digallium monoxide (space group P4/nmm, no. 129) by DFT-r2SCAN -> atomic volume 16.5 A^3/atom
indium metal (space group R3̄m, no. 166), no spin by DFT-r2SCAN -> atomic volume 27.1 A^3/atom; vs expt.: In (I4/mmm): volume 25.49 Å³/atom (diffraction)
BiPtO4 (space group P2/m) by r2SCAN+rVV10 -> atomic volume 12.9 A^3/atom
In2MoO5 (space group Cc) by r2SCAN+U -> atomic volume 12.8 A^3/atom
AuInMgSe₂ (space group Pccm, no. 49) by r2SCAN+rVV10 -> atomic volume 25.3 A^3/atom
CaLa3Mn2TiNbO12 (space group P1) by r2SCAN+U -> atomic volume 12.8 A^3/atom
SrLa5Ni2N6 (space group P4mm) by DFT-r2SCAN -> atomic volume 17.7 A^3/atom
Sr3RhO5 (space group C2/c) by DFT-r2SCAN -> atomic volume 14.4 A^3/atom
AsTe (space group P2₁/c, no. 14) by r2SCAN+rVV10 -> atomic volume 31.1 A^3/atom
BiLiMn (space group P4/nmm, no. 129) by DFT-r2SCAN -> atomic volume 22.4 A^3/atom
MnO₃Tc (space group R3c, no. 161) by DFT-r2SCAN -> atomic volume 11.0 A^3/atom
full-Heusler Pt₂ScSn by DFT-r2SCAN -> atomic volume 17.7 A^3/atom; vs expt.: volume 17.28 Å³/atom (diffraction)
zinc titanium nitride (space group P3m1, no. 156) by r2SCANh -> atomic volume 10.5 A^3/atom
FeAl2Ge (space group Cmcm) by DFT-r2SCAN -> atomic volume 13.9 A^3/atom
Ba₃N₄Sn₃ (space group P4/nmm, no. 129) by DFT-r2SCAN -> atomic volume 22.3 A^3/atom
AlCrPtSe₄ (space group P2/m, no. 10) by r2SCAN+rVV10 -> atomic volume 21.9 A^3/atom